DFT results

Fe2Co3Ga in No. 164 was studied in PET-OMat-S (machine-learned potential), where its V/N equals 11.7 Å³ per atom. Co2Pd6Ni(001) surface in No. 69 (11.4 Å thick layer) was studied in HSE06 (remark: doubtful: the cells may be in different spin or electronic states, so their differences needn't come from the stated change), where its maximum local spin moment equals 2.507 Bohr magnetons. The point defect Pb_In in AgCd2InSe4 in No. 121 (1/4 substitution) was studied in r²SCAN, where its calculated maximum bandgap in the neighbourhood of the Fermi energy equals 0.303 eV and its calculated HOMO-LUMO energy gap ΔE_HL equals 0.000 eV. The (010) surface of TlAuI6 in C2/m (11.2 Å film) was studied in PBEsol, where its calculated bandgap equals 0.90 eV. The point defect W_Mo in ZrMoSi in No. 62 (12.5% W doping) was studied in PBEsol, where its near-Fermi-level density of states (DOS, window half-width ≈ 0.4 eV) equals 0.461 states/eV per atom. Within vdW-DF3-opt2, Ru3Al2B2(100) surface in No. 65 (7.6 Å thick layer) is found to have a workfunction of 4.69 eV. Within HSE06, La3Te2S(11-20) surface in No. 164 (8.6 Å thick layer) is found to have a calculated bandgap of 0.00 eV. The point defect N_O (site 3 of 4) in SrZrGe2O7 in No. 5 (1/21 substitution) was studied in PBEsol, where its calculated HOMO-LUMO energy gap ΔE_HL equals 0.750 eV. Within HSE06, the point defect O_N in Zr2N2S in No. 164 (1/12 substitution) (remark: doubtful: the k-mesh, or the interpolation on it, may be too coarse) is found to have a calculated maximum bandgap in the neighbourhood of the Fermi energy of 1.447 eV. When Zr2N2S (P63/mmc) is measured, the optical gap is 2.9 eV (film, nanostructure, 99 nm, ellipsometry). The point defect Te_Cl (site 2 of 3) in technetium trichloride (TcCl3) in No. 166 (1/18 substitution) was studied in SCAN, where its total spin magnetic moment of the cell equals 1 Bohr magnetons and its maximum local spin moment equals 0.423 Bohr magnetons. Ba6GaBiSb in No. 174 was studied in HSE06 (remark: doubtful: it includes the strain energy of another functional's geometry), where its E_mix (ref. Ba6GaSb2 and Ba6GaBi2, both P-62m) equals 0.412 meV per atom. Nb2VWC3(11-20) surface in No. 160 (4.6 Å thick layer) was studied in r²SCAN, where its workfunction equals 3.83 eV. Within MGGAC, the point defect Co_Pd in SrPdAs in No. 194 (1/8 substitution) (remark: doubtful) is found to have a near-Fermi-level density of states (DOS, window half-width ≈ 0.4 eV) of 0.310 states/eV per atom. RuPd3Ge4 in Pm was studied in optPBE-vdW, where its near-Fermi-level density of states (DOS, window half-width ≈ 0.4 eV) equals 0.369 states/eV per atom. Within WC, YCoAl2(001) surface in No. 63 (14.0 Å thick layer) (remark: doubtful: it includes the strain energy of another functional's geometry) is found to have a surface energy per unit area of 1.80 J m-2. Within SOGGA, the neutral point defect V_Rh (next to 8 Rh and 4 Ti) in TiRh5Zn2 in No. 139 (32-atom cell, μ_i = μ_i(pure element)) (remark: doubtful: it includes the strain energy of another functional's geometry) is found to have an E_form of 3.28 eV. NaLiRa2Ag2As4 in No. 21 was studied in PBEsol, where its E_form equals -0.59 eV/atom. The point defect Mo_Ag in Ag2CdGeS4 in No. 31 (1/8 substitution) was studied in evGW0@r²SCAN, where its calculated maximum bandgap in the neighbourhood of the Fermi energy equals 0.781 eV and its calculated HOMO-LUMO energy gap ΔE_HL equals 0.781 eV. As measured, undoped Ag2CdGeS4 (orthorhombic) has a band gap of 2.32 eV. PdCu2(001) surface in No. 139 (17.8 Å thick layer) was studied in vdW-DF-cx, where its near-Fermi-level density of states (DOS, window half-width ≈ 0.2 eV) equals 0.303 states/eV per atom. Within HISS, ReCr2O6(101) surface in No. 136 (8.0 Å thick layer) is found to have a calculated bandgap of 2.49 eV. Ba2TeH2(101) surface in No. 139 (12.4 Å thick layer) was studied in LDA (remark: doubtful: it includes the strain energy of another functional's geometry), where its surface energy per unit area equals 0.58 J m-2. Within r²SCAN+rVV10, Mg4Pd5Au in No. 123 is found to have a V/N of 15.6 Å³ per atom. Within r²SCAN+rVV10+SOC, Ag substituting for Pd in Mg4Pd3 in R-3 (1 in 12) (remark: doubtful: it includes the strain energy of another functional's geometry) is found to have a substitution energy of 0.99 eV. The point defect Cl_F (site 1 of 6) in MgScAg2F7 in No. 44 (1/28 substitution) was studied in HSE06, where its calculated maximum bandgap in the neighbourhood of the Fermi energy equals 3.859 eV and its calculated HOMO-LUMO energy gap ΔE_HL equals 3.859 eV.